mullite-type Bi2Fe4O9 was studied in vdW-DF-cx (remark: in its own antiferromagnetic order), where its magnetic moment per atom equals 0.00 Bohr magnetons per atom. 9R-BaRuO3 (space group R-3m) was studied in PBE0, where its magnetic moment per atom equals 0.13 Bohr magnetons per atom. Experimentally, BaRuO3 (3C cubic perovskite, Pm-3m) has a saturation moment per atom of 0.16 μB. tetrahedrite Cu12Sb4S13 was studied in revPBE, where its magnetic moment per atom equals 0.06 Bohr magnetons per atom. tetragonal pentamolybdenum trisilicide was studied in r2SCAN+D3, where its magnetic moment per atom equals 0.00 Bohr magnetons per atom. Within r2SCAN, gadolinium calcium oxoborate (space group Cm) is found to have a magnetic moment per atom of 0.39 Bohr magnetons per atom. Within PBE0, ZnMn2O4 (space group I41/amd) (remark: in its own antiferromagnetic order) is found to have a magnetic moment per atom of 0.00 Bohr magnetons per atom. Within B3LYP, Cu2MnIn (space group Fm-3m) is found to have a magnetic moment per atom of 1.05 Bohr magnetons per atom. Measurements on it find a saturation moment per atom of 1 μB (moment per Mn). LiFePO4 (space group Pnma) was studied in vdW-DF2 (remark: in its own antiferromagnetic order), where its magnetic moment per atom equals 0.00 Bohr magnetons per atom. Experimentally, it has a saturation moment per atom of 0.6286 μB (orthorhombic olivine, single crystal, in a saturating field, 5 K, pulsed-field magnetization).